We ran hybrid DFT (HSE06) on Ca2AlF8 (C2/m) and found that its average volume per atom is 13.0 Å^3/atom.
We ran hybrid DFT (HSE06) on tetragonal Ag2ZnSnS4 (AZTS) (I-42m, #121) and found that its average volume per atom is 23.2 Å^3/atom.
When rhombohedral KMg4Sb3 (R-3m, #166) is calculated with hybrid DFT (HSE06), the average volume per atom is 30.6 Å^3/atom.
When tetragonal W2IrCo (P4/mmm, #123) is calculated with DFT (LDA), the average volume per atom is 13.5 Å^3/atom.
We ran DFT (r2SCAN) on hexagonal ZrCu2Ga (P63/mmc, #194) and found that its average volume per atom is 15.1 Å^3/atom.
When tetragonal Hf3TaN4 (P4/mmm, #123) is calculated with rev-vdW-DF2, the average volume per atom is 11.2 Å^3/atom.
We ran hybrid DFT (HSE06) on Al2In (C2/m) and found that its average volume per atom is 20.2 Å^3/atom.
We ran DFT-PBEsol on tetragonal LaNb2Ru3 (P4/mmm, #123) (+0.8% equibiaxial strain in (100)) and found that its average volume per atom is 17.7 Å^3/atom.
When monoclinic Bi3SbSe2Te4 (Pm, #6) is calculated with rVV10, the average volume per atom is 33.6 Å^3/atom.
When trigonal BaLaPd2Sb2 (P-3m1, #164) is calculated with PBEsol+U, the average volume per atom is 26.9 Å^3/atom.
We ran DFT (r2SCAN) on tetragonal Sr2MnSnO6 (I4/m, #87) (+1.2% equibiaxial strain in (001)) and found that its average volume per atom is 12.3 Å^3/atom.
When tetragonal copper tetraiodomercurate (ε_[001] = +1.5%, uniaxial) is calculated with DFT-PBEsol, the average volume per atom is 31.9 Å^3/atom. In the lab, unstrained Cu2HgI4 (I-42m) shows a volume of 32.45 Å³/atom (diffraction).
We ran vdW-DF-cx on rhombohedral Sr2PtSe (R-3m, #166) and found that its average volume per atom is 29.3 Å^3/atom.
When Pt2HfGe2 (I4/mmm) is calculated with mBEEF, the average volume per atom is 16.8 Å^3/atom.
We ran DFT (r2SCAN) on tetragonal NaMnSb (P4/nmm, #129) and found that its average volume per atom is 26.4 Å^3/atom.
We ran DFT (r2SCAN) on Na2AlI3 (Immm) and found that its average volume per atom is 35.0 Å^3/atom.